DFT results

CaV$_2$O$_6$ in C2/m, (010)-oriented surface, 3.7 Å thick film / PBE / IP: 7.22 eV
SnSi2 in I41/amd, (100) surface, 8.2 Å film, hydrogen-capped / HSEsol / IP: 4.81 eV
CsBrF in I4/mmm, (110) surface, 12.1 Å film / PBEsol / IP: 5.67 eV
chalcopyrite CuInSe$_2$ in I-42d, (110)-oriented surface, 4.1 Å thick film / PBE / IP: 5.27 eV [measured: CuInSe2 (I-42d): ionisation energy 5.65 eV (single crystal, (011) face, photoelectron spectroscopy)]
GaAlAs2 in P3m1, (11-20) surface, 6.0 Å film / PBEsol / IP: 5.41 eV
ordered Mg$_{0.5}$Zn$_{0.5}$O in Pmc2$_1$, (010)-oriented surface, 5.7 Å thick film / HSE06@PBE / IP: 7.85 eV
Bi2InSbTe3Se3 in Cm, sheet, 2 layers / r2SCAN+rVV10 (remark: doubtful) / IP: 5.35 eV
wurtzite GaAs, (10-10)-oriented surface, 13.8 Å thick film / r2SCAN / IP: 5.10 eV [measured: GaAs (F-43m): ionisation energy 5.5 eV (photoemission threshold)]
ordered PbSe$_{0.4}$Te$_{0.6}$ in C2/m, (010)-oriented surface, 6.3 Å thick film / PBEsol / IP: 4.39 eV
rock-salt SnSe, (110)-oriented surface, 12.6 Å thick film / LDA / IP: 4.62 eV [measured: SnSe (orthorhombic (GeS-type, Pnma)): ionisation energy 4.92 eV ((100) face, XPS secondary cut-off)]
ordered Ge$_{0.5}$Si$_{0.5}$O$_2$ in P-42$_1$m, (001)-oriented surface, 16.7 Å thick film / LDA / IP: 6.48 eV
GeSe, neutral Se vacancy (VSe) in a sheet, supercell size: 36 atoms / LDA / IP: 4.34 eV
Sn2S3Se in Cm, sheet, 1 layer / LDA (remark: doubtful) / IP: 6.34 eV
anhydrite (CaSO$_4$) in Cmcm, (001)-oriented surface, 10.5 Å thick film / r2SCAN / IP: 7.46 eV
trigonal Ge3SSeTe in No. 156, (11-20) face, t_film = 6.0 Å / PBE / IP: 4.60 eV
B3 MgO, (110)-oriented surface, 8.2 Å thick film / HSE06@PBE / IP: 6.80 eV [measured: MgO (Fm-3m): ionisation energy 6.7 eV (MIES)]
AuGaSTe in R3m, (11-20) surface, 8.5 Å film / PBE / IP: 5.28 eV
In$_2$Ga$_2$AlAs$_5$ in R3m, (11-20)-oriented surface, 4.2 Å thick film / LDA / IP: 5.46 eV
ordered GaTe$_{0.5}$Se$_{0.5}$ in Cm, 2D form, 2 layers thick / PBE+D3(BJ) (remark: doubtful) / IP: 5.04 eV
V2O5, (010) film, about 12 Å thick, with S for the outermost O / PBEsol / IP: 6.68 eV
WSSe, neutral S vacancy (VS) in a sheet, supercell size: 36 atoms / HSEsol (remark: doubtful) / IP: 6.20 eV
Zr$_2$N$_2$O, (001)-oriented film, ≈8-Å-thick layer, indices in the ordered crystal's lattice basis / AM05 / IP: 5.22 eV
α-SnO in P4/nmm, 2D form, 2 layers thick / r2SCAN+rVV10 / IP: 4.71 eV [measured: SnO (P4/nmm): ionisation energy 4.65 eV (film, p-type, measured in air, photoelectron spectroscopy in air)]
zinc-blende InP in F-43m, (110) surface, 12.6 Å film / WC / IP: 5.17 eV [measured: ionisation energy 5.85 eV ((110) face, photoemission)]